## ScIn3O6 in Cm
PBE results
density: 6.009 g/cm³
mean distance to the nearest neighbour: 2.093 Å
lattice constant a: 12.26 Å
lattice constant b: 3.307 Å
lattice constant c: 6.893 Å
β of the conventional cell: 106.2 °

## tetragonal aluminum tantalate in P-4m2
PBE results
density: 7.449 g/cm³
mean distance to the nearest neighbour: 1.922 Å
lattice constant a: 3.415 Å
lattice constant c: 5.197 Å
mean distance from the Al site to its 4 nearest neighbours: 1.924 Å
observed: AlTaO4 (alumotantite, Pbcn): density = 7.47 g/cm³

## tetragonal SiGe5 in I-4m2
r2SCAN results
density: 4.856 g/cm³
mean distance to the nearest neighbour: 2.431 Å
lattice constant a: 3.981 Å
lattice constant c: 16.89 Å
mean distance from the Si site to its 4 nearest neighbours: 2.413 Å

## trigonal ReVS2Se2 in P3m1
PBE+D3(BJ) results
density: 7.251 g/cm³
mean distance to the nearest neighbour: 2.404 Å
lattice constant a: 3.203 Å
lattice constant c: 11.83 Å
mean distance from the V site to its 6 nearest neighbours: 2.397 Å

## tetragonal SnHfO4 in I4_1/amd
PBE results
density: 7.545 g/cm³
mean distance to the nearest neighbour: 1.983 Å
lattice constant a: 6.804 Å
lattice constant c: 6.868 Å
mean distance from the Sn site to its 4 nearest neighbours: 1.958 Å

## InAlO3 in R3c
PBE results
density: 5.977 g/cm³
mean distance to the nearest neighbour: 1.951 Å
lattice constant a: 5.199 Å
lattice constant c: 13.52 Å
mean distance from the In site to its 6 nearest neighbours: 2.214 Å

## CaCuOTe in Cmcm
PBE results
density: 5.496 g/cm³
mean distance to the nearest neighbour: 2.290 Å
lattice constant a: 3.491 Å
lattice constant b: 14.62 Å
lattice constant c: 5.855 Å
mean distance from the Te site to its 2 nearest neighbours: 2.531 Å

## Sc2Nb2Al3 in P6/mmm
PBEsol results
density: 4.754 g/cm³
mean distance to the nearest neighbour: 2.679 Å
lattice constant a: 5.258 Å
lattice constant c: 5.203 Å
mean distance from the Nb site to its 8 nearest neighbours: 2.881 Å

## HfTi3Si3Ge in Pm
PBEsol results
density: 6.445 g/cm³
mean distance to the nearest neighbour: 2.519 Å
lattice constant a: 5.067 Å
lattice constant b: 3.684 Å
lattice constant c: 6.612 Å
β of the conventional cell: 90.53 °

## Ta2HfW2C5 in C2/m
r2SCAN results
density: 14.51 g/cm³
mean distance to the nearest neighbour: 2.177 Å
lattice constant a: 10.51 Å
lattice constant b: 3.141 Å
lattice constant c: 7.712 Å
β of the conventional cell: 119.5 °

## hexagonal Pb4InAl3Na8 in P-6m2
PBE results
density: 4.237 g/cm³
mean distance to the nearest neighbour: 3.180 Å
lattice constant a: 5.186 Å
lattice constant c: 20.34 Å
mean distance from the Al site to its first shell of neighbours: 3.253 Å

## AlB2-type vanadium diboride in P6/mmm
PBE results
density: 5.117 g/cm³
mean distance to the nearest neighbour: 1.920 Å
lattice constant a: 2.996 Å
lattice constant c: 3.028 Å
mean distance from the V site to its 12 nearest neighbours: 2.299 Å
observed: density = 5.1 g/cm³ (hexagonal, theoretical density), a = 2.998, c = 3.056 Å (C32, V-rich)

## tetragonal MoZnCa2O6 in I4/m
PBEsol results
density: 4.846 g/cm³
mean distance to the nearest neighbour: 2.019 Å
lattice constant a: 5.427 Å
lattice constant c: 7.852 Å
mean distance from the Ca site to its 12 nearest neighbours: 2.754 Å

## trigonal GaCuSeTe in P3m1
PBE+D3(BJ) results
density: 5.853 g/cm³
mean distance to the nearest neighbour: 2.459 Å
lattice constant a: 4.077 Å
lattice constant c: 13.40 Å
mean distance from the Cu site to its 4 nearest neighbours: 2.405 Å

## orthorhombic Ge5S3Se2 in Imm2
PBE results
density: 4.729 g/cm³
mean distance to the nearest neighbour: 2.537 Å
lattice constant a: 3.923 Å
lattice constant b: 19.61 Å
lattice constant c: 5.634 Å
mean distance from the Ge site to its 6 nearest neighbours: 2.798 Å

## orthorhombic SbB7N8 in Amm2
rev-vdW-DF2 results
density: 3.155 g/cm³
mean distance to the nearest neighbour: 1.489 Å
lattice constant a: 2.583 Å
lattice constant b: 13.22 Å
lattice constant c: 9.544 Å
mean distance from the Sb site to its 3 nearest neighbours: 2.003 Å

## cubic tungsten trisulfide in Pm-3m, P = 3 GPa
rev-vdW-DF2 results
density: 4.707 g/cm³
mean distance to the nearest neighbour: 2.311 Å
shortest distance from W to another atom: 2.311 Å

## orthorhombic sodium iron trifluoride in Cmcm, magnetic moments reversed on every other (010) plane
PBE results
density: 3.673 g/cm³
mean distance to the nearest neighbour: 2.140 Å

## chalcopyrite CuGaTe2 in I-42d
PBEsol results
density: 6.016 g/cm³
mean distance to the nearest neighbour: 2.568 Å
lattice constant a: 5.988 Å
lattice constant c: 11.96 Å
mean distance from the Te site to its 4 nearest neighbours: 2.593 Å
observed: density = 5.95 g/cm³ (chalcopyrite, 298 K), a = 6.024, c = 11.924 Å (X-ray diffraction)

## cubic MnLiNa2F6 in Fm-3m
PBEsol results
density: 3.192 g/cm³
mean distance to the nearest neighbour: 2.080 Å
lattice constant a: 7.728 Å
mean distance from the Na site to its 12 nearest neighbours: 2.732 Å

## tetragonal AgCo2Ir in P4/mmm
PBE results
density: 12.72 g/cm³
mean distance to the nearest neighbour: 2.654 Å
lattice constant a: 3.881 Å
lattice constant c: 3.622 Å
mean distance from the Ir site to its 12 nearest neighbours: 2.684 Å

## tetragonal WNbPb2O6 in P4/mmm, P = 8 GPa
r2SCAN results
density: 10.33 g/cm³
mean distance to the nearest neighbour: 2.152 Å
mean distance from the Pb site to its 12 nearest neighbours: 2.818 Å

## monoclinic SnSrRb2Br6 in P2_1/c
PBE results
density: 3.619 g/cm³
mean distance to the nearest neighbour: 3.111 Å
lattice constant a: 11.58 Å
lattice constant b: 8.055 Å
lattice constant c: 8.429 Å
β of the conventional cell: 90.41 °

## rhombohedral AlGaCu6F12 in R-3m
PBEsol results
density: 4.245 g/cm³
mean distance to the nearest neighbour: 1.918 Å
lattice constant a: 5.929 Å
lattice constant c: 27.21 Å
mean distance from the Cu site to its first shell of neighbours: 2.875 Å

## rhombohedral BiScO3 in R3c
PBE results
density: 7.103 g/cm³
mean distance to the nearest neighbour: 2.120 Å
lattice constant a: 5.783 Å
lattice constant c: 14.62 Å
mean distance from the Bi site to its 6 nearest neighbours: 2.422 Å

## monoclinic GaIn3Sb4 in Cm
PBEsol results
density: 5.659 g/cm³
mean distance to the nearest neighbour: 2.736 Å
lattice constant a: 15.05 Å
lattice constant b: 4.537 Å
lattice constant c: 7.865 Å
β of the conventional cell: 100.0 °

## trigonal ZnMgTe2 in P3m1
PBE results
density: 4.475 g/cm³
mean distance to the nearest neighbour: 2.716 Å
lattice constant a: 4.473 Å
lattice constant c: 7.385 Å
mean distance from the Mg site to its 4 nearest neighbours: 2.788 Å

## cubic SbTe in Fm-3m, starting from the R-3m structure
PBE+D3(BJ) results
density: 6.828 g/cm³
mean distance to the nearest neighbour: 3.118 Å
lattice constant a: 6.237 Å
shortest distance from Sb to another atom: 3.118 Å

## tetragonal SnMnLi2S4 in I-42m
PBEsol results
density: 3.067 g/cm³
mean distance to the nearest neighbour: 2.391 Å
lattice constant a: 5.483 Å
lattice constant c: 11.38 Å
mean distance from the Li site to its 4 nearest neighbours: 2.413 Å
observed: SnMnLi2S4 (α, orthorhombic, Pna21): density = 2.981 g/cm³ (X-ray density)

## Hf3Zr3RuN7 in I4mm
PBE results
density: 10.23 g/cm³
mean distance to the nearest neighbour: 2.216 Å
lattice constant a: 3.216 Å
lattice constant c: 31.64 Å
mean distance from the Ru site to its 6 nearest neighbours: 2.258 Å

## hexagonal SnZrCo6Ge5 in P-6m2
PBEsol results
density: 8.919 g/cm³
mean distance to the nearest neighbour: 2.451 Å
lattice constant a: 5.032 Å
lattice constant c: 7.869 Å
mean distance from the Sn site to its 6 nearest neighbours: 2.513 Å

## C15 V2Hf
PBE results
density: 9.452 g/cm³
mean distance to the nearest neighbour: 2.741 Å
lattice constant a: 7.331 Å
mean distance from the Hf site to its 16 nearest neighbours: 3.073 Å
observed: density = 9.3 g/cm³ (Laves C15), a = 7.388 Å (polycrystal, powder X-ray diffraction)